Computed values

According to DD-r2SCANH with spin-orbit coupling, trigonal SbSiAs4Te3 (P-3, trigonal) has a calculated band gap Eg of 1.16 eV.
According to HSE06 hybrid DFT, monoclinic Al2Ge2O7 (C2/c, monoclinic) has a calculated band gap Eg of 5.62 eV.
According to HSE06 hybrid DFT, monoclinic CdInAlGeP4 (Pc, monoclinic) has an enthalpy of formation of -0.35 eV/atom.
At the r2SCAN meta-GGA level, the (10-11) surface plane of hexagonal Sc2WRe3 (P63/mmc, hexagonal) shows a surface energy of 2.87 J/m^2.
At the r2SCAN+rVV10 level, the (210) surface plane of orthorhombic Cs2MgCl4 (Pnma, orthorhombic) shows a surface energy of 0.22 J/m^2.
At the r2SCAN+U level, the (100) surface plane of cubic Ni6PtO8 (Fm-3m, cubic) (on: cation) (remark: with the H2O split) shows an adsorption energy E_ads of H2O on a surface metal or metalloid cation of -1.30 eV and a cation-site adsorption energy of H2O relative to that of NH3 of 0.41 eV.
According to r2SCAN meta-GGA, the (111) surface of Cs16TlAg8Bi7Cl48 (Fm-3m) (remark: may be polar) has a surface energy of 0.27 J/m^2.
According to r2SCAN with spin-orbit coupling, tetragonal mercury gallium sulfide (I-4, tetragonal) has a r²SCAN spin-splitting energy ΔE at the VBM of 0.000 meV, a r²SCAN linear spin-splitting constant α_VBM of 0.14 eV Å, a Rashba-like share of the spin pattern at the top of the valence band (r2SCAN meta-GGA) of 0.00 %, a CB-edge spin splitting Δc from r2SCAN of 0.000 meV and a coefficient of the k-linear term in the conduction-band-edge spin splitting calculated with r2SCAN of 0.05 eV Å.
At the r2SCAN+rVV10 level, PdAuBi3 (Pm) shows a V/N of 25.4 A^3/atom.
At the r2SCAN meta-GGA level, tetragonal Cu3S2 (P-421m, tetragonal) shows a shear modulus of elasticity of 31 GPa and a Young's modulus (Y) of 84 GPa.
At the r2SCAN meta-GGA level, tetragonal trinickel phosphide (I4/m, tetragonal) shows a V/N of 10.9 A^3/atom. When Ni3P (I-4) is measured, the volume is 10.98 Å³/atom (diffraction).
According to r2SCAN meta-GGA, rhombohedral Ti7N6 (R-3, rhombohedral) has a shear modulus of elasticity of 168 GPa and a Young's modulus (Y) of 412 GPa.